At the PBEsol level, CaMg4Nd (F-43m, No. 216) (remark: not the ground state) shows a calculated density of 2.849 g cm⁻³, a nearest-neighbor distance averaged over all atoms of 3.242 Å, an a of 8.691 Å and a mean Nd-site bond distance (CN = 16) of 3.642 Å. At the PBE level, wurtzite ZnTe (P63mc) shows a calculated density of 5.419 g cm⁻³, a nearest-neighbor distance averaged over all atoms of 2.676 Å, an a of 4.362 Å, a unit cell dimension c of 7.178 Å and a mean Te-site bond distance (CN = 4) of 2.678 Å. In experiments on it, a = 4.31, c = 7.09 Å (hexagonal high-temperature form, high-temperature form, above 430 C). In experiments on ZnTe (zincblende, F-43m), the density is 5.64 g/cm³. At the PBE level, Cu2PbSiSe4 (I-4, No. 82) shows a calculated density of 5.547 g cm⁻³, a nearest-neighbor distance averaged over all atoms of 2.454 Å, an a of 5.818 Å, a unit cell dimension c of 12.00 Å and a mean Si-site bond distance (CN = 4) of 2.342 Å. At the PBEsol level, NaCl-type SnS (-1% biaxial strain in the (001) plane) shows a calculated density of 5.418 g cm⁻³, a nearest-neighbor distance averaged over all atoms of 2.837 Å, a minimum first-shell distance around S of 2.837 Å, a maximum distance from S to its first-shell neighbors of 2.871 Å and a relative change in the (001) interplanar spacing of 0.184 %. In experiments on unstrained SnS (herzenbergite, Pnma), the density is 5.197 g/cm³ (calculated from X-ray cell). According to PBEsol, VIr3 (I4/mmm, No. 139) has a calculated density of 19.04 g cm⁻³, a nearest-neighbor distance averaged over all atoms of 2.683 Å, an a of 3.802 Å, a unit cell dimension c of 7.574 Å and a mean Ir-site bond distance (CN = 12) of 2.685 Å. According to PBEsol, CoFeCr4S8 (F-43m, No. 216) (remark: not the ground state; doubtful) has a calculated density of 4.319 g cm⁻³, a nearest-neighbor distance averaged over all atoms of 2.218 Å, an a of 9.622 Å and a mean Co-site bond distance (CN = 4) of 2.134 Å. According to PBEsol, Ag3ClBr2 (P-6m2) (remark: doubtful) has a calculated density of 6.429 g cm⁻³. At the PBEsol level, pyrite-type GeO2 shows a calculated density of 6.642 g cm⁻³, a nearest-neighbor distance averaged over all atoms of 1.926 Å, an a of 4.712 Å and a mean Ge-site bond distance (CN = 6) of 1.926 Å. Measurements on GeO2 (amorphous) find a density of 3.67 g/cm³. According to PBEsol, KLiVF6 (F-43m, No. 216) has a calculated density of 2.935 g cm⁻³, a nearest-neighbor distance averaged over all atoms of 1.976 Å, an a of 7.816 Å and a mean Li-site bond distance (CN = 6) of 2.056 Å. At the LDA level, B1 HfN shows a calculated density of 14.37 g cm⁻³, a nearest-neighbor distance averaged over all atoms of 2.232 Å, an a of 4.464 Å and a mean Hf-site bond distance (CN = 6) of 2.232 Å. In the lab, HfN (Fm-3m) shows a density of 14 g/cm³ and a = 4.52 Å (experimental value quoted from Structure Reports). At the PBE+D3(BJ) level, AlB3P4 (Pmm2, No. 25) shows a calculated density of 2.245 g cm⁻³, a nearest-neighbor distance averaged over all atoms of 1.912 Å, an a of 3.343 Å, a unit cell dimension b of 6.790 Å, a unit cell dimension c of 5.973 Å and an average distance from the P site to its first coordination shell of 1.913 Å. At the PBEsol level, CdPbSe2 (P3m1) shows a calculated density of 6.053 g cm⁻³, a nearest-neighbor distance averaged over all atoms of 2.703 Å, an a of 4.322 Å, a unit cell dimension c of 8.099 Å and a mean Pb-site bond distance (CN = 4) of 2.942 Å.